Simulation summary

orthorhombic RbLaTi₂O₆ (Pmm2) by r2SCAN => computed band gap 2.5 eV
Li3VO4 (Pmn21) by G0W0 with spin-orbit coupling => computed band gap 7.0 eV; vs experiment: optical gap = 3.87 eV (single crystal, UV-visible transmission edge)
CsGaO2 (Cmce) by HSE06 => computed band gap 4.8 eV
rhombohedral Ag₂SnTe₂ (R3̄m) by HSEsol => computed band gap 0.6 eV